First-principles data

TiSi2-type TiGe2, +1% biaxial strain in the (100) plane / DFT (LDA) / V/N: 15 Å3/atom [expt.: unstrained TiGe2 (Fddd): volume 15.97 Å³/atom (diffraction)]
A15 Nb3Sb, at 8 GPa / PET-OMAD-S (machine-learned potential) / V/N: 17 Å3/atom [expt.: Nb3Sb (Pm-3n) at ambient pressure: volume 18.24 Å³/atom (diffraction)]
Au1 Br3 (P-1), at 1.5 GPa / rVV10 / V/N: 28 Å3/atom [expt.: Au1 Br3 (P21/c) at ambient pressure: volume 30.66 Å³/atom (diffraction)]
Ag1 Bi2 La1 (P4/nmm) / hybrid DFT (HSE06) / V/N: 28 Å3/atom
Ir1 Se1 Si1 (P21/c) / PET-MAD-S 1.6 (machine-learned potential) / V/N: 17 Å3/atom
HfAl2 (P6/mmm) / TM / V/N: 17 Å3/atom
Sn4S5O (Cm) / rVV10 / V/N: 25 Å3/atom
Ga1 Ge1 Ti4 (P-6m2) / DFT-PBEsol / V/N: 15 Å3/atom
Hg4TeSe3 (Pm) / r2SCAN+D3(BJ) / V/N: 29 Å3/atom
Au1 Ti2 (I4/mmm) / r2SCAN+SOC / V/N: 17 Å3/atom
Cl1 Na2 O6 Sc1 (R-3) / hybrid DFT (HSE06) / V/N: 10 Å3/atom
Na3Li3TePo2 (Imm2), +1.5% uniaxial strain along [001] / DFT-PBEsol / V/N: 29 Å3/atom
B1 Mn1 (Cmcm) / PET-OMat-S (machine-learned potential) / V/N: 8 Å3/atom [expt.: B1 Mn1 (Pnma): volume 8.59 Å³/atom (300 K, diffraction)]
Cl1 O6 Pt1 Rb1 (P312), +1% uniaxial strain along [0001] / r2SCAN+rVV10 / V/N: 14 Å3/atom
Ta4NbBi (Amm2) / SevenNet-l3i5 (machine-learned potential) (remark: doubtful: it relaxed to a cell whose proportions differ from the given one's by over 8%) / V/N: 19 Å3/atom
InGa5As6 (P31m), +1.5% uniaxial strain along [11-20] / DFT-PBEsol / V/N: 24 Å3/atom
Pt3 Rb2 Se4 (Fmmm) / DFT (LDA) / V/N: 25 Å3/atom
S2 Se4 V3 (P-3m1) / r2SCAN+D3(BJ) / V/N: 19 Å3/atom
Cd3 S3 Se2 Zn2 (R3m) / DFT (r2SCAN) / V/N: 24 Å3/atom
Al4P3Sb (R3m) / DFT-PBEsol / V/N: 22 Å3/atom
Ag2 Ga1 In1 S1 Se3 (P1) / DFT (r2SCAN) / V/N: 25 Å3/atom
C1 Hf2 N3 Zr2 (P-3m1) / r2SCAN+rVV10 / V/N: 12 Å3/atom
Na2GeBr2Cl2 (Cmmm) / HISS / V/N: 27 Å3/atom
L12-ordered Fe3Pt / DFT (LDA) (remark: doubtful) / V/N: 11 Å3/atom [expt.: volume 14.49 Å³/atom (diffraction)]